DFT results

1. ordered In0.5Al0.5N [R-3m]: PBEsol formation energy -0.64 eV/atom
2. FeTeSe [Pmn21]: PBEsol formation energy -0.34 eV/atom
3. Nb6InSi [Pm-3]: MACE-MPA-0 (machine-learned potential) formation energy -0.18 eV/atom
4. Na3Cl2F [I4/mmm]: PBEsol formation energy -2.06 eV/atom
5. Si2GeO6 [C222]: SevenNet-l3i5 (machine-learned potential) formation energy -2.37 eV/atom
6. La3ScAl2O9 [P4/mmm]: PBE formation energy -3.30 eV/atom
7. Pt2InBi [Pmn21]: PET-OMAD-S (machine-learned potential) (remark: doubtful: it relaxed to a cell whose proportions differ from the given one's by over 8%) formation energy -0.32 eV/atom
8. InBPAs [Pmm2]: PBE formation energy 0.14 eV/atom
9. Mg2ZnS3 [P3m1]: MS2 (remark: doubtful: it includes the strain energy of another functional's geometry) formation energy -1.32 eV/atom
10. ErNbO4 [I-4m2]: SevenNet-l3i5 (machine-learned potential) formation energy -3.03 eV/atom
11. rock-salt TiC [Fm-3m]: PET-OMAD-S (machine-learned potential) formation energy -0.93 eV/atom [experiment: formation enthalpy -186 kJ/mol (298 K, calorimetry)]
12. ordered Ge0.25Si0.75O2 [C2/m]: PBE (remark: doubtful: it includes the strain energy of another functional's geometry) formation energy -2.34 eV/atom